DFT results

RuCo3Ag (R3m) / PBEsol / ΔH_f: 0.29 eV atom⁻¹
MoMnIr2 (P4/mmm) / MACE-MPA-0 (machine-learned potential) / bulk modulus K: 255 GPa
beta-PbO (Pbcm), +0.8% uniaxial strain along [001] / CAM-B3LYP / calculated lowest direct bandgap: 6.326 eV; vs observed: unstrained PbO (P4/nmm): smallest direct gap = 2.84 eV (300 K, optical absorption)
Cs2NbO3F (I4mm) / PBEsol / wavenumber of the lowest-lying optical phonon at the Brillouin zone centre (negative if imaginary): -138.5 cm⁻¹ / average high-frequency dielectric constant: 4.123 / direction-averaged n(0): 2.031 / birefringence (n_e − n_o): -0.313
Ce2Ru2Al2C (C2/m), -0.5% uniaxial strain along [100] / HSEsol / total magnetic moment per atom: 0.29 μB per atom
CTe2 (Pnma) / rVV10 / hole effective mass (harmonic mean over directions): 0.545 mₑ
La3CuSnSe7 (P63), +1% biaxial strain in the (0001) plane / r2SCAN / strain perpendicular to the (0001) plane: -1.060 %
Ta3NbCo8Ga4 (Pm-3m), spins ferromagnetic / PBEsol / a-axis lattice constant: 5.877 Å / density: 11.34 g cm⁻³ / mean nearest-neighbour (NN) spacing: 2.542 Å